SnCuSc (F-43m, no. 216)
functional: GGA-PBE
calculated VBM–CBM gap: 0.0 eV

Li5CuBeO3(O2)4 (Cm)
functional: GGA-PBE
calculated VBM–CBM gap: 0.0 eV

ZrOSe (P213, no. 198)
functional: HSE
calculated VBM–CBM gap: 3.0 eV

BeCs3HBr4 (C2/m, no. 12)
functional: HSE06+D3
calculated VBM–CBM gap: 5.8 eV

NaBe2(BO3)F2 (R32)
functional: HSE
calculated VBM–CBM gap: 7.5 eV

HgSO4 (Pmn21)
functional: HSE
calculated VBM–CBM gap: 3.2 eV
expt.: band gap 4.13 eV (298 K, UV-Vis-NIR transmittance)

MgPbGe2O6 (R-3, no. 148)
functional: HSE
calculated VBM–CBM gap: 4.3 eV

Os3As2P4 (Pnnm, no. 58)
functional: r²SCAN
calculated VBM–CBM gap: 0.8 eV